Formula  Symmetry  Case  Theory  Result  measured
Hg2PBrCl  C2/m  -  r2SCAN+rVV10  principal EFG component Vzz at the P site 4.23 ×10²¹ V/m²; asymmetry parameter of the electric field gradient at P 0.11; principal EFG component Vzz at the Br site 9.60 ×10²¹ V/m²; asymmetry parameter of the electric field gradient at Br 0.55; magnitude of CQ(Br) 71.7 MHz; maximum bromine nuclear quadrupole resonance (NQR) frequency 37.6 MHz  -
Dy5Si3B  P63/mcm  -  r2SCAN  D(EF) 0.74 per eV per atom  -
La2IrCuAs2O2  P-4m2  -  r2SCAN  G-modulus 37.0 GPa; elastic modulus 98.2 GPa; transverse contraction ratio 0.33; density ρ 8.14 g/cm3; bulk modulus (K) 92.7 GPa; universal elastic anisotropy (AU) 0.40  -
YWMnSi2  I-4m2  -  r2SCAN  principal EFG component Vzz at the Y site -5.52 ×10²¹ V/m²; asymmetry parameter of the electric field gradient at Y 0.00; principal EFG component Vzz at the W site -10.4 ×10²¹ V/m²; asymmetry parameter of the electric field gradient at W 0.00; principal EFG component Vzz at the Mn site 4.64 ×10²¹ V/m²; asymmetry parameter of the electric field gradient at Mn 0.00  -
Zr13Ru2  P-1  -  r2SCAN  minimum Zr–Ru interatomic distance 2.63 angstrom; nearest-neighbour Zr–Zr distance 2.95 angstrom  -
Cd2(BO3)F  Pnma  -  r2SCAN  me* 0.40 m₀  -
NaCePdSe3  P21/m  -  r2SCAN+rVV10  N_5d(EF) of Ce in states/(eV·Ce atom) 0.070; N_4f(EF) of Ce in states/(eV·Ce atom) 0.46; N_4d(EF) of Pd in states/(eV·Pd atom) 0.60; N_4p(EF) of Se in states/(eV·Se atom) 0.22  -
Y4AsP2  Cmcm  -  r2SCAN  ⟨V_Bader⟩(Y) 17.9 Å3; ⟨V_Bader⟩(As) 37.3 Å3; ⟨V_Bader⟩(P) 31.8 Å3  -
Sr2MnIrO6  I4/m  -  r2SCAN+U  magnitude of CQ(Mn) 11.3 MHz; maximum manganese nuclear quadrupole resonance (NQR) frequency 3.40 MHz  -
SbAsSe3  Pnma  -  r2SCAN+rVV10 shifted to the HSE06 gap  static index of refraction (electronic only) 4.29; high-frequency dielectric constant 18.4; 589 nm refractive index 5.70; long-wavelength Δn 0.457; 589 nm birefringence 1.742; energy at which direct absorption first reaches 1 per micrometre 1.14 eV  -
InTa3O9  Pnma  -  r2SCAN  electron effective mass along the a axis 0.63 m₀; electron effective mass along the b axis 2.9 m₀; me*[001] 12 m₀  -
Nb4VSn2  R-3m  119Sn Mössbauer spectrum  r2SCAN  δ(Sn) relative to CaSnO3 or SnO2 1.53 mm/s; QS(Sn) -0.23 mm/s; principal EFG component Vzz at the Sn site 2.75 ×10²¹ V/m²; asymmetry parameter of the electric field gradient at Sn 0.00  -
CrHfTe4  P2/m  -  r2SCAN+rVV10  plasma energy 3.13 eV; Fermi velocity vF (rms) 5.47 ×10⁵ m/s; bulk resistivity × electron mean free path 29.4 ×10⁻¹⁶ Ω m²; plasma frequency along the direction where it is lowest 2.45 eV; largest principal plasma frequency 3.64 eV; ρλ product along the best axis 22.2 ×10⁻¹⁶ Ω m²  -
HfPtAl  P-62c  -  r2SCAN  plasma energy 2.05 eV; Fermi velocity vF (rms) 2.09 ×10⁵ m/s; bulk resistivity × electron mean free path 29.4 ×10⁻¹⁶ Ω m²; plasma frequency along the direction where it is lowest 1.31 eV; largest principal plasma frequency 3.03 eV; ρλ product along the best axis 15.4 ×10⁻¹⁶ Ω m²  -
NASICON-type NaSn2(PO4)3  R-3  -  r2SCAN  incompressibility 62 GPa  -
KCu6P2  P4/mmm  -  r2SCAN  ε2 at 3 eV excluding the intraband (Drude) term 7.4; ε2 at 5 eV excluding the intraband (Drude) term 4.8  -
C20H19Br  Pc  -  r2SCAN+rVV10  hole effective mass at 14 degrees from the direction perpendicular to the ab plane 10 m₀; b-axis hole effective mass 21 m₀; hole effective mass at 14 degrees from the crystallographic a direction 35 m₀  -
Sc6MoAs2  P-62m  -  r2SCAN  total magnetic moment per atom 0.00 μB per atom  -
Gd3Pd2  P21/c  -  r2SCAN  D(EF) 0.71 per eV per atom  -
LiYSeS  R3m  -  HSE06  calculated bandgap 2.66 eV  -
Mn2Ge  P-62m  -  r2SCAN  ⟨V_Bader⟩(Mn) 12.4 Å3; ⟨V_Bader⟩(Ge) 17.6 Å3  -
MgMoO4  Cmcm  -  r2SCAN shifted to the HSE06 gap  n (E ∥ a, λ = 589 nm) 1.96; index of refraction along b at a wavelength of 589 nm 2.00; c-axis refractive index at 589 nm 2.01  MgMoO4 (C2/m): refractive index = 1.82 (powder, at 589 nm, least principal value, grain immersion in white light)
Ag4InGa  Cmcm  -  r2SCAN  ε2 at 3 eV excluding the intraband (Drude) term 8.7; ε2 at 5 eV excluding the intraband (Drude) term 3.0  -
Cu4Zn4Al  I4/mmm  -  r2SCAN  ε2 at 3 eV excluding the intraband (Drude) term 9.3; ε2 at 5 eV excluding the intraband (Drude) term 6.2  -
Rb3CuO3  P-1  -  r2SCAN  effective mass of holes in a direction inclined at 4° to [1−10] 4.3 m₀; effective mass of holes in a direction inclined at 24° to [11−1] 9.8 m₀; effective mass of holes in a direction inclined at 3° to [111] 22 m₀  -
YCu  Cmcm  -  r2SCAN  ⟨q_Bader⟩(Y) 1.49 e; ⟨q_Bader⟩(Cu) -1.49 e  -
Ba2EuTe3  P-3m1  -  r2SCAN+rVV10  total magnetic moment per atom 1.17 μB per atom  -
CaCd2ZnO4  P2/m  -  r2SCAN  E above hull 78 meV/atom; atomization energy per atom 3.91 eV per atom; density ρ 6.59 g/cm3  -
K2PdO2  Immm  -  r2SCAN  pressure coefficient of the band gap dE_g/dP 30.3 meV/GPa; calculated hydrostatic deformation potential of the gap (dE_g/dlnV) -1.82 eV; calculated dE_g^dir/d ln V -1.92 eV; bulk modulus (K) 59.9 GPa  -
Yb2Fe2O7  Fd-3m  -  r2SCAN+U  Yb local moment -0.88 Bohr magnetons; Fe local moment 3.59 Bohr magnetons  -
BaPt3P  P4/nmm  -  r2SCAN  ratio of absorption cross-section to particle volume for a small sphere suspended in water at wavelengths of 400 to 700 nm 16 μm²/μm³; ratio of absorption cross-section to particle volume for a small sphere suspended in water at wavelengths of 700 to 1350 nm 5.5 μm²/μm³  -
BaMg2ZnSe4  Cmcm  -  r2SCAN+rVV10  principal EFG component Vzz at the Ba site 0.31 ×10²¹ V/m²; asymmetry parameter of the electric field gradient at Ba 0.49; magnitude of CQ(Ba) 1.76 MHz; maximum barium nuclear quadrupole resonance (NQR) frequency 0.914 MHz; principal EFG component Vzz at the Mg site 0.80 ×10²¹ V/m²; asymmetry parameter of the electric field gradient at Mg 0.22  -